Simulation summary

We ran the study of doping limits (r2SCAN, against HSE06's band edges) on InAlO$_{3}$ in P6$_{3}$/mmc and found that its n-type doping limit below the CBM is -0.65 eV, its p-type doping limit above the VBM is 0.77 eV and its doping limit (lesser of n-type and p-type) is -0.65 eV.
We ran r²SCAN on the (0001) surface of 1T-ZrS2 in P-3m1 and found that its E$_{ad}$ of H using r²SCAN is 0.88 eV.
When Ca$_{3}$V$_{5}$O$_{12}$ in R-3c is calculated with r2SCAN+U, the shear modulus of elasticity is 62 GPa and the E-modulus is 162 GPa.
We ran r²SCAN on NaBa$_{2}$Cu$_{3}$S$_{5}$ in C2/m and found that its density is 4.59 g cm⁻³, its E$_{hull}$ (compound itself excluded from the hull) is 34 meV atom⁻¹ and its cohesive energy is 4.07 eV per atom.
We ran r²SCAN on La$_{3}$Pd$_{4}$Al$_{4}$ in Immm and found that its bulk modulus B$_{0}$ is 93 GPa.
We ran r²SCAN on ScFe6Ge6 in P6/mmm and found that its average vacancy-set energy is 1.14 eV.
When Ce$_{2}$(CN$_{2}$)$_{3}$ in C2/m is calculated with r2SCAN+rVV10, the shear modulus of elasticity is 32 GPa and the E-modulus is 86 GPa.
When Hg2Ru2O7 in Fd-3m is calculated with r²SCAN, the highest magnetic moment on any atom is 1.30 μ_B, the net magnetization is 0.00 T and the energetic preference for ferromagnetism over the lowest-lying alternative ordering is -119 meV per magnetic atom.
When a dilute Ti dopant in YTa$_{2}$N$_{4}$ in Cmcm is calculated with r²SCAN, the E$_{sol}$(Ti) is -3.06 eV, the Ti dissolution enthalpy under solute-saturated conditions is -0.20 eV and the relaxation volume of the Ti solute is -1.9 Å3.
When a scheelite-type BaWO$_{4}$(112) slab is calculated with r²SCAN, the γ$_{surf}$ is 0.53 J m⁻².
When NdTaO$_{4}$ in C2/c is calculated with HSE06 (remark: 4f levels left out), the calculated bandgap energy is 5.65 eV.
We ran HSE06 on Ag8Ga7CrO16 in R-3m and found that its highest magnetic moment on any atom is 2.48 μ_B, its net magnetization is 0.00 T and its energetic preference for ferromagnetism over the lowest-lying alternative ordering is -2 meV per magnetic atom.
When La$_{5}$IrSb$_{2}$ in Pnma is calculated with r²SCAN, the density is 7.43 g cm⁻³, the E$_{hull}$ (compound itself excluded from the hull) is -30 meV atom⁻¹, the cohesive energy is 5.08 eV per atom and the density of states at the Fermi energy is 0.70 per eV per atom.
When Pd$_{5}$Sn$_{7}$ in C2 is calculated with r²SCAN, the bulk modulus B$_{0}$ is 93 GPa.
When a Nb$_{4}$WSi$_{3}$(210) slab in I4/mcm is calculated with r²SCAN, the work function φ is 4.27 eV.
We ran r²SCAN on Fe8Al in R-3 and found that its ΔE$_{f}$ is -0.09 eV per atom.
When defect chalcopyrite HgGa$_{2}$Se$_{4}$ in I-4 is calculated with r2SCAN+rVV10, the density is 6.10 g cm⁻³, the E$_{hull}$ (compound itself excluded from the hull) is -28 meV atom⁻¹ and the cohesive energy is 3.11 eV per atom. When it is measured, the density is 6.185 g/cm³ (tetragonal, X-ray density).
When the (211) surface of Pt2In2O7 in Fd-3m is calculated with r²SCAN (remark: may be polar), the γ$_{surf}$ is 2.11 J m⁻².
We ran r2SCAN+rVV10 on Na$_{3}$LaO$_{3}$ in Pm-3m and found that its shear modulus of elasticity is 44 GPa and its E-modulus is 112 GPa.
When Li$_{2}$Pt$_{3}$Si in R-3m is calculated with r²SCAN, the density is 11.23 g cm⁻³, the E$_{hull}$ (compound itself excluded from the hull) is 26 meV atom⁻¹, the cohesive energy is 4.88 eV per atom and the density of states at the Fermi energy is 0.27 per eV per atom.
When monoclinic GeAs in C2/m is calculated with HSE06, the calculated lowest direct bandgap is 0.95 eV and the calculated band gap with SOC is 0.94 eV. When it is measured, the band gap is 0.8 eV (monoclinic layered, single crystal, 77 K, scanning tunnelling spectroscopy).
We ran r2SCAN+rVV10 on CdSnF$_{6}$ in R-3 and found that its shear modulus of elasticity is 18 GPa and its E-modulus is 44 GPa.
We ran r²SCAN on GdNiZn in Pnma and found that its density is 8.75 g cm⁻³, its E$_{hull}$ (compound itself excluded from the hull) is -1 meV atom⁻¹, its cohesive energy is 3.77 eV per atom and its density of states at the Fermi energy is 0.67 per eV per atom.
When a Sc$_{2}$Ir$_{3}$Al(10-13) slab in P-3m1 is calculated with r²SCAN, the γ$_{surf}$ is 2.28 J m⁻².